Ni3Ti-type HfPd3: calculated and measured properties

Lattice constant a
- calculated, DFT (r2SCAN): 5.62 Å
- calculated, MS2: 5.585 Å
- calculated, B3LYP: 5.704 Å
- calculated, DFT (PBE): 5.66 Å
- calculated, BEEF-vdW: 5.696 Å
- calculated, PBE+D3: 5.603 Å
- calculated, DFT (PBEsol): 5.587 Å
- calculated, vdW-DF-cx: 5.591 Å
- calculated, LAK: 5.725 Å
- calculated, rVV10: 5.705 Å
- calculated, r²SCAN0: 5.594 Å
- calculated, PBE0: 5.621 Å
- calculated, DFT-LDA: 5.537 Å
- calculated, hybrid DFT (HSE06): 5.62 Å
- expt.: 5.593 Å (D0_24)
- expt.: 5.595 Å (DO24)

Lattice constant c
- calculated, PBE0: 9.237 Å
- calculated, r²SCAN+D3: 9.179 Å
- calculated, r²SCAN0: 9.195 Å
- calculated, DFT (PBEsol): 9.16 Å
- calculated, DFT (r2SCAN): 9.228 Å
- calculated, hybrid DFT (HSE06): 9.228 Å
- calculated, BLYP: 9.469 Å
- calculated, SCAN: 9.167 Å
- calculated, vdW-DF-cx: 9.17 Å
- calculated, DFT-LDA: 9.083 Å
- calculated, DFT (PBE): 9.289 Å
- calculated, revTPSS: 9.159 Å
- calculated, LAK: 9.382 Å
- calculated, r²SCAN+rVV10: 9.19 Å
- expt.: 9.192 Å (DO24)
- expt.: 9.211 Å (TiNi3 type)
- expt.: 9.193 Å (D0_24)

Volume
- calculated, DFT (PBE): 16.14 Å³/atom
- calculated, revTPSS: 15.48 Å³/atom
- calculated, DFT-LDA: 15.07 Å³/atom
- calculated, PBE+D3: 15.62 Å³/atom
- calculated, hybrid DFT (HSE06): 15.78 Å³/atom
- calculated, r²SCAN+D4: 15.68 Å³/atom
- calculated, MACE-MPA-0 (machine-learned potential): 16.18 Å³/atom
- calculated, MACE-MPA-0 (a learned potential that was trained on PBE), at its own relaxed structure and not DFT's: 16.18 Å³/atom
- calculated, DFT (r2SCAN): 15.78 Å³/atom
- calculated, r²SCAN0: 15.57 Å³/atom
- calculated, optB88-vdW: 16.05 Å³/atom
- calculated, DFT (PBEsol): 15.48 Å³/atom
- calculated, PBE0: 15.8 Å³/atom
- calculated, rev-vdW-DF2: 15.8 Å³/atom
- expt.: 15.57 Å³/atom (diffraction)